Calculations on Mn2Zr6N7 in P4/mmm with DFT-r2SCAN yield a formation energy from the elements of -1.56 eV per atom. With r2SCAN+rVV10, we obtain for VCl2 (vanadium(II) chloride) in Pmmn a magnetization M of 0.00 μB/atom. With DFT-PBEsol, we obtain for TlAgCd2Se4 in I-42m a theoretical E_g of 0.00 eV. With DFT-PBE, we obtain for Cu4FeS5 in I-4 an atomic volume of 17.7 Å³/atom. With DFT-HSE06, we obtain for OsSbP in P21/c a theoretical smallest direct band-gap energy E_g,dir of 1.27 eV. Calculations on LaCo2B2C in I4/mmm (spin polarization neglected) with DFT-r2SCAN yield a formation energy from the elements of -0.27 eV per atom. With DFT-HSE06, we obtain for TlAgCdTe2 in I-4m2 a theoretical E_g of 1.01 eV. Calculations on NdOs4B4 in P42/n with DFT-PBE yield an atomic volume of 12.9 Å³/atom. Measurements on NdOs4B4 (P42/n) find a volume of 12.71 Å³/atom (diffraction).